We ran MACE-MPA-0 (machine-learned potential) on Zr6PdGa (space group No. 200) and found that its V/N is 20.5 A^3/atom. We ran Stillinger-Weber (force field) on CdHgSTe (space group No. 156) (remark: without LO-TO splitting) and found that its top zone-centre optical mode is 347 cm-1. We ran EAM (force field) on Co3Ag4Cu5 (space group No. 156) and found that its V/N is 13.7 A^3/atom. When MgHfNi4 (space group F-43m) (-3.6% biaxial strain in the (001) plane) is calculated with DFT-HSE06, the average DOS within approximately ±0.2 eV of the Fermi level is 0.375 states/eV per atom. We ran PET-OMAD-S (machine-learned potential) on AuGaClBr3 (space group No. 1) and found that its isotropic shear modulus μ (Hill approximation) is 1.95 GPa, its E_VRH is 4.74 GPa, its Poisson's ratio νH in the Hill approximation is 0.217, its speed of sound (longitudinal, polycrystalline) is 1.108 km s⁻¹, its aggregate shear-wave velocity VS is 0.666 km s⁻¹ and its Debye characteristic temperature from elastic data is 67.60 K. When Sr2InBi5 (space group No. 139) is calculated with PBEsol+D3(BJ), the average DOS within approximately ±0.2 eV of the Fermi level is 0.558 states/eV per atom. We ran HSE06+BSE on zirconium molybdate (space group No. 164) and found that its lowest direct exciton binding energy is 1.268 eV, its energy of the lowest optically active exciton is 3.678 eV and its refractive index at 589 nm including excitonic effects is 2.097. We ran PET-OMat-S (machine-learned potential) on Sc2N3 (space group No. 164) and found that its V/N is 11.7 A^3/atom. We ran MS-PBEl on MnCu4Al5 (space group No. 123) (remark: doubtful) and found that its degree of spin polarisation around EF is -28.59 %. When CoCu3Al6 (space group No. 156) is calculated with LAK, the V/N is 14.5 A^3/atom. We ran DFT-HSE06 on LiGeBiSe3 (space group No. 156) (P3m1 atomic arrangement with 33% mixed pairs) and found that its length of lattice vector a is 4.047 Å, its lattice parameter c is 10.06 Å, its D_calc is 6.114 g/cm³ and its average nearest-neighbor distance is 2.788 Å. We ran DFT-r2SCAN on TaTiCoIn (space group No. 99) and found that its average DOS within approximately ±0.2 eV of the Fermi level is 0.627 states/eV per atom, its average Fermi velocity is 3.069 10⁵ m/s, its degree of spin polarisation around EF is 20.45 % and its largest local magnetic moment (spin contribution) is 1.178 μB. When Co3P2O8 (space group No. 2) is calculated with DFT-HSE06 (remark: doubtful: the cell isn't fully relaxed), the total magnetic moment per atom is 0.69 μ_B/atom. When TiRh7 (space group No. 225) (+1% (110) biaxial strain) is calculated with DFT-HSE06 (remark: doubtful: the k-mesh, or the interpolation on it, may be too coarse), the average DOS within approximately ±0.2 eV of the Fermi level is 0.824 states/eV per atom. We ran EAM (force field) on Pd5Ag4 (space group C2/m) and found that its isotropic shear modulus μ (Hill approximation) is 39.43 GPa, its E_VRH is 108.8 GPa, its Poisson's ratio νH in the Hill approximation is 0.379, its speed of sound (longitudinal, polycrystalline) is 4.214 km s⁻¹, its aggregate shear-wave velocity VS is 1.858 km s⁻¹ and its Debye characteristic temperature from elastic data is 250.1 K. We ran r2SCAN+D3(BJ) on C12H8AuN5O3 (space group No. 5) and found that its me* is 3.52 mₑ. We ran PBEsol+DMFT on Cr7Ga (space group No. 139) and found that its calculated band gap is 0.00 eV. We ran DFT-HSE06 on Sc5Co4Pb (space group No. 123) (remark: doubtful: it relaxed to a cell whose proportions differ from the given one's by over 8%) and found that its average DOS within approximately ±0.2 eV of the Fermi level is 0.284 states/eV per atom, its degree of spin polarisation around EF is 6.99 % and its largest local magnetic moment (spin contribution) is 1.702 μB. When CsCl-type TiCo is calculated with DFT-r2SCAN, the C12 is 104.5 GPa, the C44 is 89.80 GPa, the largest local magnetic moment (spin contribution) is 1.364 μB, the Poisson's ratio νH in the Hill approximation is 0.270, the speed of sound (longitudinal, polycrystalline) is 6.454 km s⁻¹ and the aggregate shear-wave velocity VS is 3.625 km s⁻¹. Experiment gives it a C12 of 129 GPa (rectangular parallelepiped resonance) and a C44 of 68 GPa (rectangular parallelepiped resonance). We ran DFT-PBEsol on strontium aluminum niobate (space group No. 123) (ε_[001] = +2%, uniaxial) and found that its strain-induced change in total energy is 3.317 meV/atom and its uniaxial stress σ (positive in tension) is 4.423 GPa. We ran MACE-MPA-0 (machine-learned potential) on CsNaLaRuO6 (space group No. 216) (remark: without LO-TO splitting) and found that its top zone-centre optical mode is 706 cm-1. We ran DFT-HSE06 on Cu2InAlS2Se2 (space group No. 1) (P = 1.5 GPa) and found that its me* is 0.18 mₑ. When Hf2ZrNi4Ge2Si2 (space group Immm) is calculated with DFT-PBEsol, the V/N is 14.1 A^3/atom. When Zr3TaAl2C2 (space group No. 164) is calculated with SevenNet-l3i5 (machine-learned potential), the K0 is 133 GPa. When Ba3Zn2Sn4 (space group C2/m) (+1% biaxial strain in the (001) plane) is calculated with SevenNet-l3i5 (machine-learned potential), the strain-induced change in total energy is 1.147 meV/atom and the mean in-plane normal stress in the tension-positive convention is 0.540 GPa. We ran DFT-r2SCAN on LiLa2RuO6 (space group P21/c) (-2.4% biaxial strain in the (001) plane) and found that its V/N is 11.9 A^3/atom. As measured, unstrained LiLa2RuO6 (P21/c) has a volume of 12.20 Å³/atom (diffraction). We ran r2SCAN+D3(BJ) on SnPt3S4Se4 (space group P3m1) (at 1 GPa) and found that its volumetric strain is -3.355 %. When Fe6GaSi (space group P-6m2) is calculated with MS2, the average DOS within approximately ±0.2 eV of the Fermi level is 0.515 states/eV per atom, the degree of spin polarisation around EF is -5.53 % and the largest local magnetic moment (spin contribution) is 2.200 μB. We ran DFT (LDA) on LaGeBi2 (space group No. 123) and found that its V/N is 26.7 A^3/atom. When Mn2Rh3Sb (space group No. 164) is calculated with DFT-PBEsol (remark: without LO-TO splitting), the top zone-centre optical mode is 228 cm-1. When ZrRu6Si5 (space group No. 65) is calculated with DFT-PBEsol, the formation enthalpy is -0.71 eV/atom. When TiSi3O8 (space group No. 10) (+0.5% (001) biaxial strain) is calculated with optB88-vdW, the V/N is 8.7 A^3/atom.